Formula & Symmetry & Functional & Result & measured \\
\hline
intermetallic Rb2MgSn & Cmcm & r2SCAN & effective mass of electrons along the crystallographic c axis 0.19 m₀; electron effective mass along a 0.29 m₀; electron effective mass along b 0.63 m₀ & - \\
KGd(SeO4)2 & P-3m1 & r2SCAN & electron effective mass in the ab plane 0.60 m₀; effective mass of electrons along the crystallographic c axis 1.1 m₀ & - \\
zinc indium gallium oxide (Zn2InGaO5) & Cm & r2SCAN & electron effective mass along b 0.23 m₀; electron effective mass along a 0.24 m₀; me* (⊥ ab) 0.26 m₀ & Zn2InGaO5 (P63/mmc): electron mass = 0.2 m_e (Seebeck coefficient against carrier density) \\
Br4GeMn & C2/m & r²SCAN+U+rVV10 & electron effective mass along b 0.34 m₀; effective mass of electrons along the crystallographic c axis 0.44 m₀; electron effective mass perpendicular to the bc plane 5.8 m₀ & - \\
sodium indium uranium bromide (Na2InUBr8) & P2/m & r²SCAN+U & electron effective mass along b 0.48 m₀; electron m* at 2° relative to [101] 0.57 m₀; electron effective mass along [10−1] 1.6 m₀ & - \\
AgOSY & R-3m & r2SCAN & electron effective mass in the ab plane 0.50 m₀; effective mass of electrons along the crystallographic c axis 0.47 m₀ & - \\
AsLiMo2O9 & Pmmn & r2SCAN & electron effective mass along b 1.1 m₀; electron effective mass along a 1.9 m₀; effective mass of electrons along the crystallographic c axis 29 m₀ & - \\
Ga2S3 & R-3m & r²SCAN+rVV10 & electron effective mass in the ab plane 0.24 m₀; effective mass of electrons along the crystallographic c axis 0.32 m₀ & - \\
potassium sodium magnesium telluride (KNaMgTe2) & I-4m2 & r²SCAN+rVV10 & electron effective mass in the ab plane 0.23 m₀; effective mass of electrons along the crystallographic c axis 0.26 m₀ & - \\
Al2As2Cs2O9 & P-1 & r2SCAN & me* at 13° from the (100) plane normal 0.47 m₀; electron effective mass m* along a direction tilted 23° from the reciprocal axis b* 0.49 m₀; electron m* at 18° relative to [01−1] 0.53 m₀ & - \\
C12H8ClNO5S & P-1 & r²SCAN+rVV10 & electron effective mass along a 2.0 m₀ & - \\
SmHoNCl3 & C2/m & r²SCAN+rVV10 & electron effective mass along b 1.1 m₀; electron effective mass at 11° from the a axis 1.4 m₀; electron m* at 11° relative to the a–b plane normal 4.2 m₀ & - \\